DFT results

Within r2SCANh, Mg23HgN16 (#1) is found to have a volume of 12.3 Å³ per atom. Within r2SCAN+rVV10, CsKSe2 (#59) is found to have a volume of 41.0 Å³ per atom. Within r2SCAN+rVV10, Ag2HgSiTe2Se2 (#5) is found to have a volume of 27.6 Å³ per atom. Within r2SCAN, Ta15V2In2 (P4/mmm) is found to have a volume of 18.4 Å³ per atom. Within r2SCAN+rVV10, ZnAlAsSe (R3m) is found to have a volume of 22.5 Å³ per atom. Within r2SCANh, Ag16Al16GeTe7S24 (#3) is found to have a volume of 23.1 Å³ per atom. Li2Mo6Se3S3 (P-3) was studied in r2SCAN+rVV10, where its volume equals 19.5 Å³ per atom. OsIr (#129) was studied in r2SCAN, where its volume equals 14.1 Å³ per atom. Within r2SCAN, Zr5Hg2Pb2C2N2 (#164) is found to have a volume of 17.7 Å³ per atom. cubic CaGeO3 perovskite (#221) was studied in r2SCAN+rVV10, where its volume equals 10.3 Å³ per atom. When CaGeO3 (Pnma) is measured, the volume is 10.32 Å³/atom (diffraction). Lu2CuAl (#123) was studied in r2SCAN, where its volume equals 20.5 Å³ per atom. SrNb8O14 (#55) was studied in r2SCAN, where its volume equals 12.3 Å³ per atom. Measurements on it find a volume of 12.34 Å³/atom (diffraction). Within r2SCAN, ZnB6N6 (#8) is found to have a volume of 15.1 Å³ per atom. Within r2SCAN, SrTh3N4 (#166) is found to have a volume of 17.8 Å³ per atom. Within r2SCAN, SrO (#166) is found to have a volume of 17.0 Å³ per atom. As measured, SrO (Fm-3m) has a volume of 17.19 Å³/atom (298 K, diffraction). Within r2SCAN+rVV10, Ag2CdSnS4 (#6) is found to have a volume of 24.4 Å³ per atom. Within r2SCAN+rVV10, Cu2MgI4 (#164) is found to have a volume of 29.6 Å³ per atom. Within r2SCAN+U+rVV10, Cu2O (#12) is found to have a volume of 12.9 Å³ per atom. In the lab, Cu2O (Pn-3m) shows a volume of 12.96 Å³/atom (diffraction). Au3InSn (Pmmn) was studied in r2SCAN, where its volume equals 21.3 Å³ per atom. Be4B6O13 (#160) was studied in HSE06, where its volume equals 7.7 Å³ per atom. Within HSE06, johachidolite CaAlB3O7 is found to have a volume of 8.5 Å³ per atom. Experiment gives it a volume of 8.51 Å³/atom (diffraction). Within r2SCAN, V2Cd2C (P-3m1) is found to have a volume of 14.6 Å³ per atom. SrTeSe3 (#19) was studied in r2SCAN+rVV10, where its volume equals 27.5 Å³ per atom. KBa2Ge3SbSe (#42) was studied in r2SCAN+rVV10, where its volume equals 31.8 Å³ per atom. Within r2SCAN+rVV10, K2H2C(OH)2 (#2) is found to have a volume of 13.2 Å³ per atom. Within r2SCAN+rVV10, Lu2Bi2In2S9 (#11) is found to have a volume of 24.1 Å³ per atom. Within r2SCAN, Pd2HfSe2 (#164) is found to have a volume of 20.6 Å³ per atom. Within r2SCAN, Fe6Sn2N (#139) is found to have a volume of 12.8 Å³ per atom. Within r2SCAN, Ca3WO6 (#146) is found to have a volume of 13.3 Å³ per atom. When Ca3WO6 (P21/c) is measured, the volume is 12.91 Å³/atom (diffraction). TiPt5Si (#123) was studied in r2SCAN, where its volume equals 15.3 Å³ per atom. Within HSE06, TlAuS2 (#100) is found to have a volume of 26.3 Å³ per atom. Within r2SCAN+rVV10, Li2RhSb (F-43m) is found to have a volume of 14.9 Å³ per atom.